DFT results

- tetragonal Pd2Ti [No. 139]: PBEsol cell volume per atom 14.9 Å³ per atom
- rock-salt strontium sulfide [No. 225]: PBEsol cell volume per atom 26.7 Å³ per atom [experimental value: volume 27.14 Å³/atom (diffraction)]
- D022 vanadium trialuminide, +4.5% uniaxial strain along [110]: r2SCAN+D3(BJ)-ATM cell volume per atom 14.8 Å³ per atom
- ZrSiC2 [P3m1]: TPSS cell volume per atom 13.4 Å³ per atom
- A15 SnV3 [No. 223]: PBEsol cell volume per atom 14.7 Å³ per atom [experimental value: volume 15.23 Å³/atom (diffraction)]
- NbMoN [P3m1]: PBE cell volume per atom 13.1 Å³ per atom
- zinc-blende ZnTe, at 3 GPa: bond-order (force field) cell volume per atom 26.2 Å³ per atom [experimental value: ZnTe (F-43m) at ambient pressure: volume 28.22 Å³/atom (diffraction)]
- cubic zinc oxide [No. 216]: PBEsol cell volume per atom 11.8 Å³ per atom [experimental value: ZnO (P63mc): volume 11.80 Å³/atom (diffraction)]
- rock-salt cadmium oxide: LDA cell volume per atom 12.6 Å³ per atom [experimental value: volume 12.95 Å³/atom (diffraction)]
- cubic sodium sulfide, at 2 GPa: PET-MAD-S 1.6 (machine-learned potential) cell volume per atom 21.6 Å³ per atom [experimental value: Na2S (Fm-3m) at ambient pressure: volume 23.39 Å³/atom (diffraction)]
- hexagonal MoGe [No. 187]: revPBE cell volume per atom 16.4 Å³ per atom
- δ-SnAu, at 6 GPa: r2SCAN cell volume per atom 21.7 Å³ per atom [experimental value: SnAu (P63/mmc) at ambient pressure: volume 22.35 Å³/atom (diffraction)]